PBEsol predicts that a neutral vacant niobium site (Va_Nb) in NbVO₄ [I4₁md] (vs. pure elements, 36 atoms/cell) (remark: doubtful) has an E_f of 4.43 eV. r2SCAN0 predicts that Te substituting for Cl in Cs2PtCl6 [Fm-3m] (1 in 24) (remark: doubtful) has a theoretical maximum bandgap in the neighbourhood of the Fermi energy of 2.061 eV. Experimentally, undoped Cs2PtCl6 (Fm-3m) has an optical gap of 2.16 eV (powder). PBE gives a neutral tin-on-lead antisite (SnPb) (site 3 of 3) in Pb₃Sn₂S₄Se [Cm] (vs. pure elements, 30 atoms/cell) an E_f of 0.28 eV. PBE predicts that YInScAlN₄ [Cm] has a static dielectric constant κ of 12.6. LDA predicts that a nanosheet of HfZrS₄ [P2/m] (thickness 1 layer) has a CBM depth below vacuum of 5.55 eV. PBEsol gives the TaPtAl₂(010) surface [Pmc2₁] (17.0 Å slab) a D(E) averaged from about 0.2 eV below to about 0.2 eV above EF of 0.657 states/eV per atom. r²SCAN gives InGaP₂ [Cm] a cell volume per atom of 23.0 A^3/atom. PBEsol gives the (100) surface of ScInN2 [C2/m] (9.7 Å film) a mean NN distance of 2.177 Å, a vertical distance between the film's topmost and bottommost nuclei of 8.053 Å and a minimum distance between any two atoms of 2.070 Å. WC predicts that the (010) surface of CoCuSi2 [Pmc21] (17.0 Å film) has a theoretical electronic band gap of 0.00 eV. PBEsol predicts that the AuGe₂(311) surface [Fm3̄m] (5.6 Å slab) has a D(E) averaged from about 0.2 eV below to about 0.2 eV above EF of 0.389 states/eV per atom. PBEsol gives the neutral carbon self-interstitial (Cᵢ) in rock-salt tantalum carbide (Ta-rich limit, 32-atom supercell) an E_f of 6.82 eV. PBE predicts that Ru₂CoNiSi₈ [C2/m] has a D(E) averaged from about 0.4 eV below to about 0.4 eV above EF of 0.235 states/eV per atom. PBEsol gives phosphorus at the arsenic position (PAs) (site 2 of 2) in Sn₄As₃ [R3̄m] (16.7% P-doped) a D(E) averaged from about 0.4 eV below to about 0.4 eV above EF of 0.336 states/eV per atom. MACE-MPA-0 (machine-learned potential) predicts that Na₁₂Au₂CuAgO₈ [Amm2] has an enthalpy of formation of -1.18 eV per atom. PBE+D4 predicts that the GaB₂As₃(110) surface [Cmc2₁] (5.4 Å slab) has an ionization potential (IP) of 5.08 eV. vdW-DF-cx gives Hf₃Zr₂C₅ [R3̄m] a D(E) averaged from about 0.4 eV below to about 0.4 eV above EF of 0.154 states/eV per atom. r2SCAN+D3(BJ) gives a nanosheet of ZrSn₂S₆ [C2/m] (thickness 1 layer) a mean NN distance of 2.561 Å, a thickness between the outermost atoms of 2.951 Å, a unit cell dimension a of 3.659 Å and a unit cell dimension b of 19.13 Å. HSE06@PBE gives a sheet of WMoO4Br4 [Pm] (1 layer) an ionization potential (IP) of 7.60 eV. r²SCAN predicts that a neutral O interstitial in AlB2-type TiB2 [P6/mmm] (24-atom cell) has a maximum displacement of a host atom from its unrelaxed position of 0.213 Å. LAK predicts that a neutral selenium-on-platinum antisite (SePt) in ZrPtSe₃Te [P3m1] (vs. pure elements, 24 atoms/cell) (remark: doubtful: it includes the strain energy of another functional's geometry) has an E_f of 2.56 eV. HSE06 gives the (100) surface of γ-P3N5 [Imm2] (5.2 Å film) a theoretical electronic band gap of 0.44 eV. As measured, P3N5 (amorphous) has an optical gap of 5.1 eV (film, approximate value). HSEsol gives the (001) surface of diamond cubic Si [Fd-3m] (5.5 Å film, hydrogen-capped) a theoretical electronic band gap of 2.71 eV. As measured, bulk Si (adamantine, Fd-3m) has a band gap of 1.12 eV (300 K). RPBE predicts that NaCuZn₂H₆ [Fm3̄m] has a cell volume per atom of 9.7 A^3/atom. PET-OMAD-S (machine-learned potential) gives the Ru₂GaAl(110) surface [P4/mmm] (8.4 Å slab) a surface energy σ of 2.04 J m⁻². r²SCAN gives the Pd₄Se(001) surface [P4̄2₁c] (8.5 Å slab) a D(E) averaged from about 0.2 eV below to about 0.2 eV above EF of 0.707 states/eV per atom. rev-vdW-DF2 gives a sheet of BP [Fmm2] (1 layer) a cleavage energy Ecl of 0.32 J m⁻². r²SCAN gives the PbSbS₂Br(100) surface [C2/m] (20.5 Å slab) a surface energy σ of 0.18 J m⁻². PBE predicts that In₃Ga₃Al₂N₈ [Pm] has a crystallographic density Dx of 5.790 g/cc, a mean NN distance of 1.971 Å, a unit cell dimension a of 5.409 Å, a unit cell dimension b of 3.306 Å, a lattice constant c of 11.54 Å and a lattice angle β of the conventional cell of 90.07 °. r²SCAN predicts that Li₂TaNbO₆ [R3] has a crystallographic density Dx of 6.051 g/cc, a mean NN distance of 1.927 Å, a unit cell dimension a of 5.133 Å, a lattice constant c of 13.85 Å, a mean Nb–neighbor distance (6 nearest neighbors) of 2.000 Å and a mean Ta–neighbor distance (6 nearest neighbors) of 2.000 Å. HSE06 gives a nanosheet of aluminum nitride a theoretical electronic band gap of 3.97 eV. r²SCAN predicts that a neutral vacant magnesium site (VMg) (site 2 of 3) in Mg₅ZnO₆ [Cmmm] (24-atom supercell) has an average outward relaxation of the first-neighbor shell around the defect of 0.104 Å and a maximum displacement of a host atom from its unrelaxed position of 0.130 Å. rev-vdW-DF2 predicts that a nanosheet of SnZnS₂ [R3m] (4L) has a mean NN distance of 2.440 Å, a thickness between the outermost atoms of 28.09 Å and an average interlayer spacing of 7.772 Å.